Calculated properties

TaS2 (R-3m), Ta-site Ga, 1-in-8 replacement
functional: DFT-r2SCAN
remark: doubtful: it includes the strain energy of another functional's geometry
ΔE_sub: 2.10 eV

CoGa2 (Cmcm), (001) surface, 6.9 Å film
functional: r2SCAN+rVV10
D(E) averaged from about 0.2 eV below to about 0.2 eV above E_F: 0.643 states/eV per atom

W3Ni2N (P4132)
functional: DFT-r2SCAN
unit-cell edge length a: 6.625 Å
observed: a = 6.663 Å (powder X-ray diffraction)

B19 TiAu, (100) face, 18.4-Å-thick slab
functional: EAM (force field)
surface energy σ: 1.04 J/m2

Hf4TaSe10 (P-3m1), Se-site Cl (site 1 of 5), 1-in-40 replacement
functional: rVV10
ΔE_sub: -0.63 eV

Ti4TaGe3 (I4/mcm), neutral Ge vacancy (next to 2 Ta and 8 Ti), 32-site supercell, all Δμ = 0 relative to the elemental phases
functional: DFT-r2SCAN
formation energy E_f: 3.95 eV

ZrTi2Pt9 (P4/mmm), neutral Pt-on-Ti antisite, 24-site supercell, all Δμ = 0 relative to the elemental phases
functional: SevenNet-l3i5 (machine-learned potential)
formation energy E_f: 3.13 eV

ScRhAu2 (P4/mmm), Zr substituting for Sc, 1 in 8
functional: DFT-PBEsol
ΔE_sub: 0.71 eV